{"compound": "Fe₃TlSe₃ (iron thallium selenide)", "space_group": "P6₃/m, #176", "system": "spins alternating (0001) planes", "method": "DFT (PBE)", "cell volume per atom [Å³/atom]": 21.1}
{"compound": "TiCrCSi", "space_group": "R3m", "system": "at 6 GPa", "method": "revTPSS", "theoretical E_gap [eV]": 0.00}
{"compound": "TaCr2", "space_group": "P63/mmc", "method": "DFT (PBE)", "cell parameter a [Å]": 4.890, "lattice constant c [Å]": 8.043, "ρ_calc [g/cm^3]": 11.36, "mean distance to the closest neighbouring atom [Å]": 2.562, "minimum first-shell coordination distance d_min of Ta [Å]": 2.853, "longest Ta bond length in the first coordination shell [Å]": 3.055, "experiment": "a = 4.932, c = 8.082 Å (MgZn2 type (C14)), density 11.2 g/cm³ (C14)"}
{"compound": "Ge3Hf3N8", "space_group": "R3", "method": "DFT (PBE)", "orientationally averaged effective hole mass (harmonic average) [mₑ]": 1.339}
{"compound": "SnMg₂SiO₆", "space_group": "R3, #146", "method": "DFT (PBE)", "polycrystalline shear modulus in the Voigt-Reuss-Hill approximation [GPa]": 88.48, "E_VRH [GPa]": 222.9, "stiffness matrix element C11 [GPa]": 330.3, "stiffness matrix element C12 [GPa]": 126.8, "stiffness matrix element C13 [GPa]": 65.12}
{"compound": "Cs₂HF", "space_group": "R-3m, #166", "system": "+1.2% uniaxial strain along [0001]", "method": "DFT-LDA", "strain energy E_s [meV atom⁻¹]": 0.262, "uniaxial stress (+ tensile, − compressive) [GPa]": 0.255}
{"compound": "2H-tungsten diselenide", "system": "-2.4% uniaxial strain along [0001]", "method": "GW (G₀W₀@PBE)", "remark": "doubtful", "theoretical E_gap [eV]": 0.86, "experiment": "unstrained WSe2 (2H, P63/mmc): band gap 1.2 eV (bulk, indirect)"}
{"compound": "Hf-Ta-V compound HfTaV₄", "space_group": "R-3m, #166", "system": "-3% biaxial strain in the (11-20) plane", "method": "DFT (PBE)", "remark": "doubtful", "density of electronic states g(E) within roughly 0.4 eV on either side of the Fermi level [states/eV per atom]": 1.399}
{"compound": "coesite (silica)", "method": "WC", "remark": "doubtful: it includes the strain energy of another functional's geometry", "ΔE_f [eV per atom]": -2.82, "experiment": "formation enthalpy -906.9 kJ/mol, or -3.1331 eV/atom (coesite, 298 K, assessed from calorimetry and phase equilibria)"}
{"compound": "MoWSeTe₂S", "space_group": "P3m1, #156", "system": "+1% biaxial strain in the (0001) plane", "method": "r2SCAN meta-GGA", "electron effective mass m* [mₑ]": 0.83}
{"compound": "Ba₃Sr₂Mn₅O₁₅ (barium strontium manganese oxide)", "space_group": "P-3m1, #164", "method": "PBE+U", "theoretical lowest unoccupied minus highest occupied band energy on the Brillouin-zone sampling grid (can exceed the band gap, 0 if smaller than 0.1 eV) [eV]": 0.48}
{"compound": "Ca₃ZnF₈ (calcium zinc fluoride)", "space_group": "Cmmm, #65", "system": "-3.6% biaxial strain in the (100) plane", "method": "PBE+U", "remark": "doubtful: it includes the strain energy of another functional's geometry", "strain energy E_s [meV atom⁻¹]": 35.04}
{"compound": "Ga₃P₂As", "space_group": "P3m1, #156", "method": "r2SCAN+D3(BJ)", "theoretical lowest direct bandgap [eV]": 1.782}
{"compound": "In₃AlN₄ (indium aluminum nitride)", "space_group": "P3m1, #156", "method": "SevenNet-l3i5+D3(BJ) (machine-learned potential)", "cell volume per atom [Å³/atom]": 14.4}
{"compound": "TiTaNbN₃ (titanium tantalum niobium nitride)", "space_group": "Pmm2, #25", "method": "PET-MAD-S 1.6 (machine-learned potential)", "lowest zone-center optical phonon frequency (negative if imaginary) [cm-1]": 137.2}
{"compound": "Y2ScInN4", "space_group": "P2/m", "system": "-1.5% biaxial strain in the (010) plane", "method": "DFT-LDA", "cell volume per atom [Å³/atom]": 12.5}
{"compound": "Ti3C2Ge", "space_group": "P63/mmc", "system": "-3% uniaxial strain along [1-100], other dimensions held", "method": "DFT (PBE)", "density of electronic states g(E) within roughly 0.4 eV on either side of the Fermi level [states/eV per atom]": 0.305}
{"compound": "iron monosilicide", "space_group": "Pm-3m, #221", "method": "MACE-MPA-0 (machine-learned potential)", "polycrystalline shear modulus in the Voigt-Reuss-Hill approximation [GPa]": 161.0, "E_VRH [GPa]": 418.5, "total-energy difference E − E_P213 [meV atom⁻¹]": -11.31, "isotropic Poisson ratio (VRH)": 0.300, "longitudinal wave speed c_L in a polycrystal [km s⁻¹]": 9.063, "shear sound speed (polycrystalline) [km s⁻¹]": 4.846, "experiment": "FeSi (P213): shear modulus 116.5 GPa (ultrasonic interferometry with synchrotron X-rays), Young's modulus 312 GPa (polycrystal, 273 K, flexural resonance)"}
{"compound": "HfMo₂N₃ (hafnium molybdenum nitride)", "space_group": "P-3m1, #164", "method": "DFT (PBE)", "density of electronic states g(E) within roughly 0.4 eV on either side of the Fermi level [states/eV per atom]": 0.380, "energy relative to the P-6m2 ordering [meV atom⁻¹]": -14.85}
{"compound": "Ag₂CuO₂ (silver copper oxide)", "space_group": "R-3m, #166", "method": "PET-OMat-S (machine-learned potential)", "bulk modulus [GPa]": 121}
{"compound": "GeSb₂SeTe₃", "system": "sheet, +0.5% biaxial strain in its plane", "method": "HSE06@PBE", "theoretical E_gap [eV]": 0.49}
{"compound": "alumina", "space_group": "R3m, #160", "method": "HSE06@PBE", "theoretical E_gap [eV]": 5.76, "experiment": "Al2O3 (phase not stated): band gap 9.1 eV (single crystal, from linear temperature dependence to 0 K, VUV reflectance)"}
{"compound": "Pt-Al compound PtAl", "space_group": "P-6m2, #187", "method": "DFT (PBEsol)", "lowest zone-center optical phonon frequency (negative if imaginary) [cm-1]": 196.2}
{"compound": "Fe-Co-Pt-Ni compound Fe₃CoPt₄Ni₄", "space_group": "Pmm2, #25", "system": "+2% uniaxial strain along [100]", "method": "DFT (PBEsol)", "magnetic moment per atom [μB per atom]": 1.26}